Within GGA-PBEsol, beryllium telluride [F-43m] (P = 6 GPa) is found to have a Poisson's ratio (Hill) of 0.271, a longitudinal sound speed in the polycrystalline material of 5.088 km s⁻¹, a S-wave velocity of the polycrystalline material of 2.852 km s⁻¹ and a θ_D^el of 346.5 K. ZB gallium arsenide (P = 6 GPa) was studied in GGA-PBEsol, where its Poisson's ratio (Hill) equals 0.298, its longitudinal sound speed in the polycrystalline material equals 5.252 km s⁻¹, its S-wave velocity of the polycrystalline material equals 2.817 km s⁻¹ and its θ_D^el equals 339.0 K. As measured, GaAs (F-43m) at ambient pressure has a Poisson's ratio of 0.25, a longitudinal speed of sound of 5.24 km/s and a transverse speed of sound of 3.35 km/s (300 K). As measured, GaAs (zincblende, F-43m) at ambient pressure has a Debye temperature of 346 K (from elastic constants). Co2P [Fm-3m] was studied in GGA-PBE, where its Poisson's ratio (Hill) equals 0.290, its longitudinal sound speed in the polycrystalline material equals 7.130 km s⁻¹, its S-wave velocity of the polycrystalline material equals 3.877 km s⁻¹ and its θ_D^el equals 571.9 K. Within GGA-PBE, NaCl-type sodium iodide is found to have a Poisson's ratio (Hill) of 0.268, a longitudinal sound speed in the polycrystalline material of 2.712 km s⁻¹, a S-wave velocity of the polycrystalline material of 1.528 km s⁻¹ and a θ_D^el of 154.9 K. As measured, NaI (Fm-3m) has a Poisson's ratio of 0.272 (isotropic average of measured elastic constants), a longitudinal speed of sound of 2.731 km/s (NaCl structure, polycrystal, derived from elastic constants and density, VRH average), a transverse speed of sound of 1.518 km/s (NaCl structure, polycrystal, derived from elastic constants and density, VRH average) and a Debye temperature of 164 K (cubic, single crystal). Within GGA-PBEsol, rock-salt titanium nitride [Fm-3m] is found to have a Poisson's ratio (Hill) of 0.229, a longitudinal sound speed in the polycrystalline material of 10.12 km s⁻¹, a S-wave velocity of the polycrystalline material of 5.996 km s⁻¹ and a θ_D^el of 940.2 K. In experiments on it, the Poisson's ratio is 0.19 (cubic), the longitudinal speed of sound is 9.4 km/s (Brillouin scattering), the transverse speed of sound is 5.72 km/s (Brillouin scattering) and the Debye temperature is 636 K (B1, calorimetric, computed per mole of metal atoms only, low-temperature specific heat). antiperovskite La3InN [Pm-3m] was studied in GGA-PBEsol, where its Poisson's ratio (Hill) equals 0.238, its longitudinal sound speed in the polycrystalline material equals 4.363 km s⁻¹, its S-wave velocity of the polycrystalline material equals 2.557 km s⁻¹ and its θ_D^el equals 285.0 K. YNiSb [F-43m] was studied in GGA-PBEsol, where its Poisson's ratio (Hill) equals 0.245, its longitudinal sound speed in the polycrystalline material equals 5.031 km s⁻¹, its S-wave velocity of the polycrystalline material equals 2.925 km s⁻¹ and its θ_D^el equals 352.7 K. Within GGA-PBEsol, rock-salt CaO [Fm-3m] is found to have a Poisson's ratio (Hill) of 0.219, a longitudinal sound speed in the polycrystalline material of 8.055 km s⁻¹, a S-wave velocity of the polycrystalline material of 4.833 km s⁻¹ and a θ_D^el of 667.8 K. As measured, CaO (Fm-3m) has a Poisson's ratio of 0.21 (isotropic average of measured elastic constants), a longitudinal speed of sound of 7.933 km/s (rock salt, 273 K, Hill average of single-crystal constants, ultrasonic pulse), a transverse speed of sound of 4.812 km/s (lime, polycrystal, 298 K, 98% dense, ultrasonic interferometry) and a Debye temperature of 674.9 K (rock salt, single crystal, 298 K, from elastic constants, Hill average from single-crystal constants). Within GGA-PBEsol, TaMoN2 [Pmm2] is found to have a Poisson's ratio (Hill) of 0.264, a longitudinal sound speed in the polycrystalline material of 7.202 km s⁻¹, a S-wave velocity of the polycrystalline material of 4.076 km s⁻¹ and a θ_D^el of 620.9 K. Within GGA-PBE, KF [Fm-3m] is found to have a Poisson's ratio (Hill) of 0.261, a longitudinal sound speed in the polycrystalline material of 4.630 km s⁻¹, a S-wave velocity of the polycrystalline material of 2.633 km s⁻¹ and a θ_D^el of 321.4 K. When it is measured, the Poisson's ratio is 0.275 (NaCl structure, polycrystal, 298 K, Voigt-Reuss-Hill average of single-crystal constants, from single-crystal elastic constants), the longitudinal speed of sound is 4.641 km/s (298 K), the transverse speed of sound is 2.587 km/s (298 K) and the Debye temperature is 336 K (cubic). Within GGA-PBEsol, beta-mercury sulfide is found to have a Poisson's ratio (Hill) of 0.382, a longitudinal sound speed in the polycrystalline material of 3.266 km s⁻¹, a S-wave velocity of the polycrystalline material of 1.427 km s⁻¹ and a θ_D^el of 163.1 K. In the lab, HgS (cinnabar, P3121) shows a longitudinal speed of sound of 2.4 km/s and a transverse speed of sound of 1.27 km/s. In the lab, HgS (phase not stated) shows a Debye temperature of 152 K (calorimetric, extrapolated to 0 K). cubic barium chloride [Fm-3m] was studied in PBE+D3(BJ), where its Poisson's ratio (Hill) equals 0.328, its longitudinal sound speed in the polycrystalline material equals 3.674 km s⁻¹, its S-wave velocity of the polycrystalline material equals 1.858 km s⁻¹ and its θ_D^el equals 194.8 K. Within GGA-PBE, B1 lithium fluoride is found to have a Poisson's ratio (Hill) of 0.216, a longitudinal sound speed in the polycrystalline material of 7.190 km s⁻¹, a S-wave velocity of the polycrystalline material of 4.327 km s⁻¹ and a θ_D^el of 702.3 K. In the lab, it shows a Poisson's ratio of 0.216 (isotropic average of measured elastic constants), a longitudinal speed of sound of 7.16 km/s, a transverse speed of sound of 4.301 km/s (rock salt, 295 K, adiabatic, Hill average from single-crystal constants, ultrasonic pulse) and a Debye temperature of 732 K (calorimetric, low-temperature limit). Within GGA-PBEsol, zinc-blende indium nitride is found to have a Poisson's ratio (Hill) of 0.327, a longitudinal sound speed in the polycrystalline material of 5.457 km s⁻¹, a S-wave velocity of the polycrystalline material of 2.765 km s⁻¹ and a θ_D^el of 370.0 K. In the lab, InN (wurtzite, P63mc) shows a Debye temperature of 660 K (calorimetric, calorimetry). Within GGA-PBE, B1 sodium fluoride is found to have a Poisson's ratio (Hill) of 0.231, a longitudinal sound speed in the polycrystalline material of 5.660 km s⁻¹, a S-wave velocity of the polycrystalline material of 3.347 km s⁻¹ and a θ_D^el of 470.0 K. In the lab, NaF (Fm-3m) shows a Poisson's ratio of 0.24 (cubic, polycrystal, 293 K), a longitudinal speed of sound of 5.666 km/s (isotropic speed), a transverse speed of sound of 3.323 km/s (NaCl structure, polycrystal, derived from elastic constants and density, VRH average) and a Debye temperature of 492 K (NaCl structure, 298 K, from elastic constants). C15 Laves phase BaPd2 [Fd-3m] was studied in GGA-PBEsol, where its Poisson's ratio (Hill) equals 0.342, its longitudinal sound speed in the polycrystalline material equals 3.749 km s⁻¹, its S-wave velocity of the polycrystalline material equals 1.835 km s⁻¹ and its θ_D^el equals 224.1 K. Within GGA-PBEsol, B3 beryllium selenide (under biaxial strain of -2.25% in the (001) plane) is found to have a Poisson's ratio (Hill) of 0.241, a longitudinal sound speed in the polycrystalline material of 6.064 km s⁻¹, a S-wave velocity of the polycrystalline material of 3.544 km s⁻¹ and a θ_D^el of 460.9 K. Within GGA-PBEsol, double perovskite cesium sodium yttrium chloride is found to have a Poisson's ratio (Hill) of 0.268, a longitudinal sound speed in the polycrystalline material of 3.335 km s⁻¹, a S-wave velocity of the polycrystalline material of 1.876 km s⁻¹ and a θ_D^el of 199.5 K. boron nitride [F-43m] was studied in rev-vdW-DF2, where its Poisson's ratio (Hill) equals 0.119, its estimated Vickers hardness (empirical correlation) equals 57.91 GPa, its longitudinal sound speed in the polycrystalline material equals 15.98 km s⁻¹, its S-wave velocity of the polycrystalline material equals 10.51 km s⁻¹ and its θ_D^el equals 1892 K. As measured, BN (F-43m) has a Poisson's ratio of 0.121 (cubic, 298 K, isotropic aggregate average from single-crystal elastic constants), a Knoop hardness of 4700 kgf/mm² (cubic, 298 K), a longitudinal speed of sound of 16365 m/s, or 16.365 km/s (cubic, polycrystal, sintered single-phase compact), a transverse speed of sound of 10780 m/s, or 10.78 km/s (zincblende, orientational average, from measured elastic moduli) and a Debye temperature of 1730 K (cubic, zinc blende). Li2AlZn [F-43m] (SL with (m, n) = (1, 1)) was studied in r²SCAN, where its Poisson's ratio (Hill) equals 0.168, its longitudinal sound speed in the polycrystalline material equals 5.925 km s⁻¹, its S-wave velocity of the polycrystalline material equals 3.741 km s⁻¹ and its θ_D^el equals 500.1 K. Within GGA-PBEsol, Lu3InC [Pm-3m] is found to have a Poisson's ratio (Hill) of 0.172, a longitudinal sound speed in the polycrystalline material of 4.401 km s⁻¹, a S-wave velocity of the polycrystalline material of 2.769 km s⁻¹ and a θ_D^el of 328.8 K. Within GGA-PBEsol, rock-salt RbCl [Fm-3m] is found to have a Poisson's ratio (Hill) of 0.283, a longitudinal sound speed in the polycrystalline material of 3.118 km s⁻¹, a S-wave velocity of the polycrystalline material of 1.714 km s⁻¹ and a θ_D^el of 173.8 K. In the lab, RbCl (Fm-3m) shows a Poisson's ratio of 0.298 (NaCl structure, polycrystal, 298 K, Voigt-Reuss-Hill average of single-crystal constants, from single-crystal elastic constants), a longitudinal speed of sound of 3.077 km/s (isotropic speed), a transverse speed of sound of 1.658 km/s (isotropic speed) and a Debye temperature of 165 K (calorimetric, limit T to 0 K). Within GGA-PBEsol, NbRu2Al [Fm-3m] (at 3 GPa) is found to have a Poisson's ratio (Hill) of 0.288, a longitudinal sound speed in the polycrystalline material of 6.812 km s⁻¹, a S-wave velocity of the polycrystalline material of 3.717 km s⁻¹ and a θ_D^el of 509.9 K. Within GGA-PBEsol, nickel diselenide [Pa-3] is found to have a Poisson's ratio (Hill) of 0.310, a longitudinal sound speed in the polycrystalline material of 4.917 km s⁻¹, a S-wave velocity of the polycrystalline material of 2.579 km s⁻¹ and a θ_D^el of 337.1 K. Experiment gives it a Debye temperature of 297 K (calorimetric, near 0 K, from T^3 law). potassium iodide [Fm-3m] (P = 4 GPa) was studied in GGA-PBEsol, where its Poisson's ratio (Hill) equals 0.368. Measurements on KI (Fm-3m) at ambient pressure find a Poisson's ratio of 0.29 (polycrystal, 298 K). rock-salt TlCl [Fm-3m] was studied in r²SCAN, where its Poisson's ratio (Hill) equals 0.363. Experimentally, TlCl (Pm-3m) has a Poisson's ratio of 0.33. Within GGA-PBEsol, AlN [F-43m] is found to have a Poisson's ratio (Hill) of 0.251, an estimated Vickers hardness (empirical correlation) of 18.14 GPa, a longitudinal sound speed in the polycrystalline material of 10.54 km s⁻¹, a S-wave velocity of the polycrystalline material of 6.082 km s⁻¹ and a θ_D^el of 918.8 K. In experiments on AlN (P63mc), the longitudinal speed of sound is 10.45 km/s (ceramic, sintered, 4-6 um grains, 1-2% voids) and the Debye temperature is 950 K. In experiments on AlN (hexagonal, P63mc), the Vickers hardness is 1200 kgf/mm², or 11.77 GPa. In experiments on AlN (wurtzite, P63mc), the Poisson's ratio is 0.23 (ceramic) and the transverse speed of sound is 6333 m/s. Within GGA-PBEsol, aluminum antimonide [F-43m] (applied [001]–[110] shear of +3.6%) is found to have a Poisson's ratio (Hill) of 0.270, a longitudinal sound speed in the polycrystalline material of 4.670 km s⁻¹, a S-wave velocity of the polycrystalline material of 2.623 km s⁻¹ and a θ_D^el of 282.4 K. As measured, unstrained AlSb (F-43m) has a longitudinal speed of sound of 4.85 km/s (298 K), a transverse speed of sound of 2.84 km/s and a Debye temperature of 292 K. As measured, unstrained AlSb (zincblende, F-43m) has a Poisson's ratio of 0.33. Within GGA-PBEsol, rock-salt BaO [Fm-3m] is found to have a Poisson's ratio (Hill) of 0.293, a longitudinal sound speed in the polycrystalline material of 4.572 km s⁻¹, a S-wave velocity of the polycrystalline material of 2.476 km s⁻¹ and a θ_D^el of 299.7 K. In the lab, it shows a Poisson's ratio of 0.297 (rock salt, 298 K, adiabatic, Hill average of single-crystal constants, ultrasonic pulse), a longitudinal speed of sound of 4.523 km/s (rock salt, 298 K, adiabatic, Hill average of single-crystal constants, ultrasonic pulse), a transverse speed of sound of 2.436 km/s (rock salt, single crystal, 298 K, Hill average from single-crystal constants, ultrasonic pulse) and a Debye temperature of 370 K (rock salt, calorimetric, from very high temperature heat capacity). Within GGA-PBE, CsCl-type LiAg [Pm-3m] is found to have a Poisson's ratio (Hill) of 0.347. Within GGA-PBEsol, zinc-blende cadmium telluride (under biaxial strain of +0.5% in the (001) plane) is found to have a Poisson's ratio (Hill) of 0.346, a longitudinal sound speed in the polycrystalline material of 3.221 km s⁻¹, a S-wave velocity of the polycrystalline material of 1.563 km s⁻¹ and a θ_D^el of 160.7 K. In experiments on unstrained CdTe (F-43m), the Debye temperature is 158 K (from elastic constants, from measured elastic constants). In experiments on unstrained CdTe (zincblende, F-43m), the Poisson's ratio is 0.41, the longitudinal speed of sound is 3.35 km/s and the transverse speed of sound is 1.7 km/s (300 K). VWN2 [Imm2] was studied in GGA-PBEsol, where its Poisson's ratio (Hill) equals 0.233, its longitudinal sound speed in the polycrystalline material equals 7.806 km s⁻¹, its S-wave velocity of the polycrystalline material equals 4.606 km s⁻¹ and its θ_D^el equals 724.3 K.